Computed values

compound & symmetry & system & theory & remark & estimated Ce³⁺ 5d→4f emission energy [eV] \\
\hline
BaLuHO2 & No. 154 & - & an estimate of Ce³⁺'s light (r2SCAN+U ΔSCF and a learned potential's force constants, scaled to measurement) & - & 1.71 \\
Y2Be2SiO7 & No. 15 & - & an estimate of Ce³⁺'s light (r2SCAN+U ΔSCF and a learned potential's force constants, scaled to measurement) & in a strongly distorted host & 3.03 \\
Cs2LuYSi2S8 & No. 1 & - & an estimate of Ce³⁺'s light (PBEsol ΔSCF and a learned potential's force constants, scaled to measurement) & - & 2.63 \\
LiBaAl3N4 & No. 84 & - & an estimate of Ce³⁺'s light (r2SCAN+U ΔSCF and a learned potential's force constants, scaled to measurement) & - & 2.07 \\
BaLuGaO2S2 & No. 62 & - & an estimate of Ce³⁺'s light (r2SCAN+U ΔSCF and a learned potential's force constants, scaled to measurement) & - & 1.79 \\
SrCaSiO4 (strontium calcium orthosilicate) & No. 62 & site: Sr & an estimate of Ce³⁺'s light (PBEsol ΔSCF and a learned potential's force constants, scaled to measurement) & - & 3.11 \\
BaInI3 & No. 14 & - & an estimate of Ce³⁺'s light (r2SCAN+U ΔSCF and a learned potential's force constants, scaled to measurement) & - & 2.78 \\
SrLu2Ga2OS6 & No. 149 & - & an estimate of Ce³⁺'s light (r2SCAN+U ΔSCF and a learned potential's force constants, scaled to measurement) & in a strongly distorted host & 2.00 \\
KBa2O(AsO4) & No. 140 & - & an estimate of Ce³⁺'s light (r2SCAN+U ΔSCF and a learned potential's force constants, scaled to measurement) & in a strongly distorted host & 1.69 \\
CaLuAlO4 & No. 62 & site: Lu & an estimate of Ce³⁺'s light (r2SCAN+U ΔSCF and a learned potential's force constants, scaled to measurement) & - & 2.65 \\
Sr2Si5N8 & Pnma & - & an estimate of Ce³⁺'s light (r2SCAN+U ΔSCF and a learned potential's force constants, scaled to measurement) & - & 2.45 \\
CaY4Mg3Al4Hf4O24 & No. 82 & - & an estimate of Ce³⁺'s light (r2SCAN+U ΔSCF and a learned potential's force constants, scaled to measurement) & - & 3.00 \\